Formula; Space group; Functional; Cell volume per atom [Å^3/atom]; experiment
Cs4 Pb1 Se6 Sn1; Cm; PET-OMat-S (machine-learned potential); 44; -
tetragonal CuI; -; r2SCAN+rVV10; 26; CuI (F-43m): volume 29.08 Å³/atom (diffraction)